formula & space group & theory & remark & heat of formation [eV atom⁻¹] & experimental value \\
\hline
NbNi$_3$ & #194 & r2SCAN & - & -0.3 & NbNi3 (Pmmn): formation enthalpy -130 kJ/mol, or -0.33 eV per atom (give or take 0.049, by calorimetry) \\
NbPt$_3$Rh & #63 & r²SCAN-L & doubtful: it includes the strain energy of another functional's geometry & -0.5 & - \\
BaBi$_2$In$_3$ & #12 & HSE06 & doubtful: it includes the strain energy of another functional's geometry & -0.3 & - \\
AlFeNi$_4$ & #12 & MACE-MPA-0 (machine-learned potential) & - & -0.2 & - \\
GaPdY & #62 & r2SCAN & - & -1.0 & - \\
CoNi$_2$Zn & #123 & optPBE-vdW & doubtful: it includes the strain energy of another functional's geometry & -0.1 & - \\
AlInTe$_3$ & #36 & PBEsol+D3 & doubtful: it includes the strain energy of another functional's geometry & -0.3 & - \\
Hf$_2$SeTe & #7 & optB88-vdW & doubtful: it includes the strain energy of another functional's geometry & -0.8 & - \\
Pd$_4$Ru$_3$ & #12 & HSE06 & - & 0.2 & - \\
BaZnO2 & Pna21 & LDA & doubtful: it includes the strain energy of another functional's geometry & -2.3 & - \\
Hf$_3$S$_2$TaTe$_6$ & #10 & HSE06+D3(BJ) & - & -1.0 & - \\
RhPt2 & I41/amd & PET-MAD-S 1.6 (machine-learned potential) & - & -0.1 & - \\
Cs6Sn2Bi3Sb3 & P1 & PET-MAD-S 1.6 (machine-learned potential) & - & -0.5 & - \\
GeS$_4$Si & #88 & MS2 & doubtful: it includes the strain energy of another functional's geometry & -0.5 & - \\
CoFeMnPt & #99 & r2SCAN & doubtful: it includes the strain energy of another functional's geometry & -0.1 & - \\
Al$_6$FeZn$_2$ & #189 & HSE06 & doubtful: it includes the strain energy of another functional's geometry & 0.1 & - \\